formula; space group; case; method; remark; net spin moment [Bohr magnetons per atom]; expt.
B19 TiAu; #51; +1.5% equibiaxial strain in (001), other strain components zero; AM05; -; 0.23; -
MoFeCoSi; #216; -; BEEF-vdW; -; 0.69; -
Cu3Au-type MnNi₃; -; biaxially strained by +1.6% in the (001) plane; HSE12s; -; 1.77; unstrained Ni0.75Mn0.25 (Pm-3m): saturation moment per atom = 1.02 μB (atomically ordered)
ordered Zr₀.₅Ti₀.₅Zn₂; #216; biaxially strained by +2.25% in the (001) plane; HSE06; -; 0.44; -
Y₂RuFeZn; #44; -; PBEsol+SOC; -; 0.34; -
TaVMoCu; #216; -; vdW-DF2; -; 0.12; -
CrNi₅; #65; -; PBEsol+SOC; -; 0.25; -
NiC2N2SeS; Cm; -; rVV10; -; 0.29; -
Mn2GaC; P63/mmc; on the lattice of Mo2GaC; PBEsol; -; 1.13; -
VRh; #123; lattice fixed to that of VPt; WC; -; 0.00; -
GdMnCo4; F-43m; -; PBEsol; not the ground state; 2.72; -
ZnRhF₆; #148; -; WC; -; 0.12; -
K4CuP2S8; P-1; -; PBEsol; -; 0.07; -
VPt3; Pm-3m; +2% uniaxial strain along [111]; MN15-L; doubtful; 0.36; unstrained VPt3 (Pm-3m): saturation moment per atom = 0.025 μB (4.2 K, high-field magnetization to 150 kOe)
TiVCo2P2; P-4m2; -; PBEsol; -; 0.15; -
MgNiO₂; #47; -; r2SCAN+SOC; -; 0.00; -
TaIrCoNi; #119; -; r2SCAN; -; 0.43; -
Ag₂CoAl₃; #123; -; r2SCAN+rVV10; -; 0.13; -
BeMn₃Se₄; #8; -; LDA; -; 0.00; -
Mo6CoCu; Pm-3; -; PBEsol; -; 0.11; -
VPbO₂; #166; under uniaxial strain of +2% in the [11-20] direction, other dimensions fixed; HSE06; -; 0.48; -
Mg5TiSn2; C222; -; SOGGA; -; 0.10; -
KGdTe₂; #166; uniaxial [0001] strain of +1.6%; LDA; -; 1.75; -
GdLaN₂; #166; -; PBEsol; -; 1.75; -